NaCl-type calcium selenide, (001) plane strained biaxially by -3%, remaining dimensions unchanged | DFT (PBEsol) | hole effective mass (harmonic mean over directions): 0.360 mₑ | ΔE vs. the undeformed cell: 22.21 meV per atom | average in-plane normal stress (+ tensile, − compressive): -5.044 GPa
AlBNAs in R3m, at a pressure of 6 GPa | DFT (PBEsol) | mean atomic volume: 12 Å^3/atom
B2 VRu in Pm-3m | DFT (PBE) | mean atomic volume: 14 Å^3/atom; vs expt.: volume = 13.50 Å³/atom (diffraction)
hcp lead in P6_3/mmc | DFT (PBEsol) | lowest zone-centre optic mode frequency (negative when imaginary): 21.59 cm-1
vacancy-ordered double perovskite cesium hexachlorotungstate(IV) | r2SCAN meta-GGA | lattice parameter along the a axis: 10.28 Å | crystal density: 4.045 g/cm^3 | average nearest-neighbor distance: 2.660 Å; vs expt.: a = 10.27 Å (K2PtCl6 type, X-ray powder diffraction)
InAl2As3 in I-4m2 | SCAN | calculated min. direct gap: 1.462 eV
Al3NP2 in P3m1, under biaxial strain of +1.6% in the (11-20) plane | DFT (PBEsol) | mean atomic volume: 17 Å^3/atom
infinite-layer CaCuO2, under biaxial strain of +1% in the (100) plane | PBE+D3(BJ) | mean atomic volume: 12 Å^3/atom